formula, symmetry, case, method, remark, result, experiment
Ga5AlP6, Cm, -, PBE, -, ΔEf -0.4 eV per atom, -
Al3Ge2, P4/mbm, -, PET-OMat-S (machine-learned potential), -, atomic volume 18 Å3/atom, -
Hf3Si5C4Ge4, P3m1, at 5 GPa, r2SCAN, -, atomic volume 16 Å3/atom, -
In4PAs2Sb, Pmm2, -, PBEsol, without LO-TO splitting, maximum zone-center phonon frequency (no LO-TO splitting) 301 cm⁻¹, -
CaMgNb2P4, P4/mmm, on the lattice of CaMgTi2P4, MACE-MPA-0 (machine-learned potential), -, G_VRH 54.02 GPa; E_Hill 136.3 GPa; elastic constant C11 221.9 GPa; elastic constant C12 29.53 GPa; elastic constant C13 27.84 GPa; elastic constant C33 242.2 GPa, -
HfZr2GeO8, Amm2, at 3 GPa, PBE0@PBE, -, theoretical smallest valence-to-conduction band gap at the same k-point 5.086 eV, -
Mg3P2, P-3m1, -, PBEsol, -, electron effective mass m* 0.33 m0, -
PbCdGeS4, I-4, +2.4% biaxial strain in the (001) plane, PBEsol, -, theoretical E_gap 2.0 eV, -
CoNi3Si4, Pm, +4.5% biaxial strain in the (010) plane, PET-OMAD-S (machine-learned potential), -, atomic volume 12 Å3/atom, -
Ge3SiO8, P2, "-2.25% biaxial strain in the (100) plane, other dimensions held", PBEsol, -, mean nearest-neighbour (NN) spacing 1.798 Å; distance from silicon to the closest atom in its first coordination shell 1.753 Å; longest Si bond length in the first coordination shell 1.822 Å, -
TiO2, P63/mmc, -, LDA, -, theoretical E_gap 3.3 eV, "TiO2 (anatase, I41/amd): band gap 3.2 eV (bulk value)"
Sb2Fe4O9, Cc, -, PBE+U, -, atomic volume 12 Å3/atom, -
HfSTe, -, "nanosheet, +1% biaxial strain in its plane", MACE-MPA-0 (machine-learned potential), -, lowest zone-center optical phonon frequency (negative if imaginary) 96.18 cm⁻¹, -
GeSi7, Pmm2, at 3 GPa, GFN1-xTB (tight binding), -, lowest zone-center optical phonon frequency (negative if imaginary) 87.04 cm⁻¹, -
NaLiSb2Se4, Pmm2, -, r2SCAN, -, longest Li bond length in the first coordination shell 2.858 Å, -
Hf4CrN5, I4/m, -2% biaxial strain in the (001) plane, PBEsol, doubtful, strain energy per atom 20.42 meV/atom, -
14H-SiC, P3m1, +0.5% biaxial strain in the (10-10) plane, r2SCAN, -, cell parameter along the c axis 35.41 Å; volumetric mass density 3.197 g/cm³; mean nearest-neighbour (NN) spacing 1.886 Å; distance from carbon to the closest atom in its first coordination shell 1.886 Å; longest C bond length in the first coordination shell 1.901 Å; perpendicular strain ε⊥ along the (10-10) normal -0.150 %, "unstrained SiC (P3m1): a = 3.08, c = 35.277 Å (diffraction); unstrained SiC (phase not stated): density 3.16 g/cm³ (293 K, high purity)"
CoSb3 skutterudite, -, +1.5% uniaxial strain along [111], r2SCAN, -, theoretical E_gap 0.4 eV, "unstrained CoSb3 (skutterudite, Im-3): band gap 0.04 eV (single crystal, Shubnikov-de Haas)"
AgIn2Sn2, I4mm, -2.25% biaxial strain in the (001) plane, PBEsol, -, lattice parameter a 3.177 Å; cell parameter along the c axis 23.59 Å; volumetric mass density 8.021 g/cm³; mean nearest-neighbour (NN) spacing 3.077 Å; distance from tin to the closest atom in its first coordination shell 3.029 Å; longest Sn bond length in the first coordination shell 3.480 Å, -
K2CaSiO4, I-42m, -, BLYP, -, theoretical smallest valence-to-conduction band gap at the same k-point 3.896 eV, -
RbCdSb, P4/nmm, -, PBEsol, -, volumetric mass density 5.337 g/cm³; mean nearest-neighbour (NN) spacing 3.180 Å; lattice parameter a 4.836 Å; cell parameter along the c axis 8.505 Å; mean distance between the rubidium site and the 9 closest atoms 3.727 Å, "a = 4.823 Å (single crystal, 100 K, single-crystal X-ray diffraction)"
Ag2Cu3InSn2, Pm, at 3 GPa, PET-OMAD-S (machine-learned potential), -, atomic volume 17 Å3/atom, -
Cd2In3GaO8, R-3m, -, PBEsol+D3(BJ), doubtful: it includes the strain energy of another functional's geometry, ΔEf -1.6 eV per atom, -
face-centered cubic Zr, -, -, r2SCAN, -, electronic density of states near the Fermi level (within about 0.2 eV) 1.424 states/eV per atom; mean magnitude of the group velocity on the Fermi surface 4.931 10⁵ m/s, -